- Pd2 Si2 Sr1 [I4/mmm, tetragonal]: GGA-PBEsol volume per atom 18 Å^3/atom
- SnGe [F-43m], +3% biaxial strain in the (001) plane: r²SCAN volume per atom 30 Å^3/atom
- C2 Si1 Ti1 [P-4m2, tetragonal]: GGA-PBEsol volume per atom 12 Å^3/atom
- Se2 Ti1 [I41/amd, tetragonal]: MACE-MPA-0 (machine-learned potential) volume per atom 23 Å^3/atom; vs measured: Se2 Ti1 (P-3m1): volume = 21.80 Å³/atom (diffraction)
- As2 Ca1 Zn2 [P-3m1, trigonal]: PET-OMAD-S (machine-learned potential) volume per atom 20 Å^3/atom; vs measured: volume = 21.03 Å³/atom (diffraction)
- C54 TiSi2, uniaxial [010] strain of -1.5%: GGA-PBEsol volume per atom 14 Å^3/atom; vs measured: unstrained TiSi2 (Fddd): volume = 14.14 Å³/atom (diffraction)
- Al3 Cu1 Ir1 [P3m1, trigonal]: r²SCAN volume per atom 15 Å^3/atom
- C2 Hf1 Ta1 [P4/mmm, tetragonal], (1,1) superlattice: MACE-MPA-0 (machine-learned potential) volume per atom 12 Å^3/atom
- γ-MoC [P-6m2, hexagonal]: GGA-PBE volume per atom 10 Å^3/atom
- 2H-SiC [P63mc], at 6 GPa: Vashishta (force field) volume per atom 10 Å^3/atom; vs measured: SiC (P63mc) at ambient pressure: volume = 10.34 Å³/atom (diffraction)
- delta-HAlO2 [Pmn21, orthorhombic]: GGA-PBE volume per atom 7 Å^3/atom; vs measured: volume = 7.05 Å³/atom (diffraction)
- YRu2Si2 [I4/mmm]: GGA-PBEsol volume per atom 16 Å^3/atom
- hexagonal PdTe, -0.75% isotropic strain within the (0001) plane: GGA-PBEsol volume per atom 21 Å^3/atom; vs measured: unstrained PdTe (P63/mmc): volume = 21.17 Å³/atom (diffraction)
- Cd1 S2 Te1 Zn2 [P3m1, trigonal]: Stillinger-Weber (force field) volume per atom 24 Å^3/atom
- Pd2 Si2 Zr1 [I4/mmm, tetragonal]: DFT-LDA volume per atom 15 Å^3/atom
- V2 W1 [Fd-3m, cubic]: GGA-PBEsol volume per atom 14 Å^3/atom
- As1 In2 P1 [R-3m, rhombohedral]: r²SCAN volume per atom 22 Å^3/atom
- fluorite-type SrCl2, uniaxial [111] strain of -1.5%: PBE+D3 volume per atom 28 Å^3/atom; vs measured: unstrained SrCl2 (Fm-3m): volume = 28.30 Å³/atom (diffraction)
- zinc-blende BeSe, uniaxial [111] strain of -1.5%: GFN1-xTB (tight binding) volume per atom 17 Å^3/atom
- face-centered cubic Al, uniaxial [110] strain of +1%: MEAM (force field) volume per atom 17 Å^3/atom; vs measured: unstrained Al (Fm-3m): volume = 16.41 Å³/atom (diffraction)
- D022 TiAl3, pressure: 1.5 GPa: GGA-PBEsol volume per atom 15 Å^3/atom
- Cu2 Ta1 Ti1 [P-6m2, hexagonal]: r²SCAN volume per atom 15 Å^3/atom
- Al2 P1 Sb1 [R3m, rhombohedral]: PET-OMAD-S (machine-learned potential) volume per atom 24 Å^3/atom
- Hg1 Mg1 S2 [P-4m2, tetragonal]: DFT-LDA volume per atom 23 Å^3/atom